DFT-r2SCAN run on Cs2CoSiO4 [Cmc21] finished: calculated widest gap near the Fermi level = 2.013 eV, calculated gap between filled and empty levels = 2.013 eV
DFT-HSE06 run on wolframite-type MgWO4 [P2/c], Er_W center, substitution level 1/4 (remark: doubtful) finished: calculated widest gap near the Fermi level = 2.733 eV; vs observed: MgWO4 (P2/c): optical gap 4.17 eV (at an unstated temperature, by ultraviolet–visible spectroscopy, on a sample made by solid-state reaction)
DFT-HSE06 run on AuPO4 [C2/c], Se_O center (site 2 of 2), 4.17% Se-doped finished: calculated widest gap near the Fermi level = 2.540 eV, calculated gap between filled and empty levels = 2.540 eV
DFT-r2SCAN run on Mg2SnSiN4 [P2221], P_N center (next to 2 Si), 6.25% P-doped finished: calculated widest gap near the Fermi level = 1.397 eV, calculated gap between filled and empty levels = 1.397 eV